DFT results

ZnAgLa (P-6m2) | vdW-DF | formation energy: -0.36 eV per atom
Ge3SSe2 (P-3m1) | PET-MAD-S 1.6 (machine-learned potential) | formation energy: -0.15 eV per atom
Ga2Ni2CaLi (Cmcm) | PBE | lattice constant a: 9.630 Å | lattice constant b: 7.902 Å | lattice constant c: 5.139 Å
Ga2InN3 (I-4m2) | PBE | bulk modulus: 150 GPa
TaBiSr2O6 (P2_1/c) | r2SCAN | density: 7.357 g/cm³ | mean distance to the nearest neighbour: 2.141 Å | lattice constant a: 8.808 Å | lattice constant b: 5.711 Å | lattice constant c: 5.933 Å | β of the conventional cell: 90.54 °
ScZrCo2In (Cmmm), at 5 GPa | PBE | volume: 16.5 Å³ per atom
VWC2 (P3m1), on the lattice of TaWC2 | PBEsol | mean distance to the nearest neighbour: 2.031 Å | mean distance from the V site to its 4 nearest neighbours: 2.026 Å
TaOS (Pmn2_1) | PBE | volume: 15.8 Å³ per atom
CuAgCl2 (P3m1), +1.2% isotropic strain within the (0001) plane | PBE | lattice constant a: 3.985 Å | lattice constant c: 6.832 Å | density: 4.282 g/cm³ | mean distance to the nearest neighbour: 2.404 Å | shortest distance from Cl to its first shell of neighbours: 2.324 Å | longest distance from Cl to its first shell of neighbours: 2.564 Å
InHgPt (P3m1), -3.6% isotropic strain within the (0001) plane | PBEsol | volume: 21.2 Å³ per atom
GeSi2C2Sn (Imm2), 3 GPa | r2SCAN | longest distance from C to its first shell of neighbours: 2.010 Å | change in volume: -2.213 %
NiCo3Fe4 (Im-3m) | PET-OMat-S (machine-learned potential) | volume: 11.5 Å³ per atom
SnMnLa2O6 (C2/m), +1% [100] uniaxial strain | PET-OMat-S (machine-learned potential) | energy relative to the unstrained cell: 0.561 meV/atom | uniaxial stress, positive in tension: 1.282 GPa
Al2Ga6TeSe7 (P3m1) | PBE+D3(BJ) | theoretical band gap: 0.53 eV
InBNSb (R3m) | PBEsol | elastic constant C33: 214.0 GPa | elastic constant C44: 32.08 GPa
Ga3InTe2Se2 (P3m1) | PBE+D3(BJ) | elastic constant C33: 33.12 GPa | elastic constant C44: 11.11 GPa | Poisson's ratio (Hill average): 0.244
MnHf (P-6m2) | PBE | density of states within about 0.4 eV of the Fermi level: 1.056 states/eV per atom | largest spin moment on one atom: 2.973 μB
Co4CdCaO8 (F-43m), +2% isotropic strain within the (001) plane | PBE | energy relative to the unstrained cell: 2.847 meV/atom | mean in-plane stress, positive in tension: 2.235 GPa
GeHf3O8 (P2/m) | PW91 (remark: doubtful: it includes the strain energy of another functional's geometry) | formation energy: -3.02 eV per atom
Zn5Sn2S6Se (R3m) | SevenNet-l3i5 (machine-learned potential) (remark: without LO-TO splitting) | highest zone-center phonon: 293 cm⁻¹
ZrPbO3 (P4mm) | PET-MAD-S 1.6 (machine-learned potential) | volume: 14.6 Å³ per atom; vs observed: ZrPbO3 (Pbam): volume = 14.27 Å³/atom (100 K, diffraction)
Ti2LaKO6 (Pmm2), [001], [010] shear strain component = +1.8% | PBEsol (remark: doubtful) | hole mass (harmonic mean over directions): 1.418 m_e
TiGeC2 (P6_3mc) | PBE0 | theoretical band gap: 2.70 eV
Sn3HfO8 (P-42m), 6 GPa | r2SCAN | electron effective mass: 0.27 electron masses